DFT results

[vdW-DF-cx] Hf5S6Se4 (space group P3m1), Bi substituting for Hf (site 4 of 5), 1 in 15: computed maximum bandgap in the neighbourhood of the Fermi energy = 0.226 eV, computed energy gap between occupied and unoccupied states = 0.000 eV; vs experimental value: undoped HfS1.2Se0.8 (alloy, CdI2-type layered hexagonal, P-3m1): band gap = 1.66 eV (300 K, optical absorption)
[DFT (LDA)] kalsilite (KAlSiO4) (space group P63), N replacing O (2-fold site), 12.5% N: computed maximum bandgap in the neighbourhood of the Fermi energy = 3.436 eV, computed energy gap between occupied and unoccupied states = 0.000 eV
[DFT (LDA)] willemite-II silicon nitride, Al replacing Si, 1 in 12: computed maximum bandgap in the neighbourhood of the Fermi energy = 3.837 eV, computed energy gap between occupied and unoccupied states = 0.000 eV; vs experimental value: undoped Si3N4 (amorphous): band gap = 5.0 eV (approximate value)
[DFT-PBEsol] cubic manganese hexafluorozirconate, Nb replacing Zr, 1 in 4: computed maximum bandgap in the neighbourhood of the Fermi energy = 1.714 eV, computed energy gap between occupied and unoccupied states = 0.000 eV
[HSEsol] CsCl-type cesium iodide: computed maximum bandgap in the neighbourhood of the Fermi energy = 4.521 eV, computed energy gap between occupied and unoccupied states = 4.521 eV; vs experimental value: band gap = 6.2 eV
[HSE06@PBE] GaAl2P2As (space group P3m1), neutral P antisite on the As site, 24-atom cell: computed maximum bandgap in the neighbourhood of the Fermi energy = 2.106 eV, computed energy gap between occupied and unoccupied states = 2.106 eV
[DFT-HSE06] ordered Ba0.5Sr0.5TiO3 (space group P4mm), N replacing O (site 4 of 4), 16.7% N: computed maximum bandgap in the neighbourhood of the Fermi energy = 1.020 eV, computed energy gap between occupied and unoccupied states = 0.000 eV, total magnetization of the cell = 1 μ_B, maximum atom-resolved spin moment = 0.663 μ_B; vs experimental value: Ba0.5Sr0.5TiO3 (alloy, Pm-3m): optical gap = 3.2 eV (film, spin-coated at 8000 rpm on Si, annealed at 850 C, Tauc plot from reflectance)
[mBJ] gallium aluminum phosphide Ga2AlP3 (space group Imm2): computed maximum bandgap in the neighbourhood of the Fermi energy = 2.437 eV, computed energy gap between occupied and unoccupied states = 2.437 eV
[DFT-PBE] Al3P2As (space group P3m1), Ga substituting for Al (next to 4 P), 1 in 12: computed maximum bandgap in the neighbourhood of the Fermi energy = 1.371 eV, computed energy gap between occupied and unoccupied states = 1.371 eV
[DFT (LDA)] B2AsSb (space group R3m), neutral As-site vacancy, 28-atom cell: computed maximum bandgap in the neighbourhood of the Fermi energy = 0.463 eV, computed energy gap between occupied and unoccupied states = 0.000 eV
[DFT-HSE06] wurtzite cadmium selenide: computed maximum bandgap in the neighbourhood of the Fermi energy = 1.702 eV, computed energy gap between occupied and unoccupied states = 1.702 eV; vs experimental value: band gap = 1.7 eV (bulk)
[WC] alpha-sodium hexafluoroarsenate, Mo replacing As, 1 in 4: computed maximum bandgap in the neighbourhood of the Fermi energy = 3.842 eV, computed energy gap between occupied and unoccupied states = 0.000 eV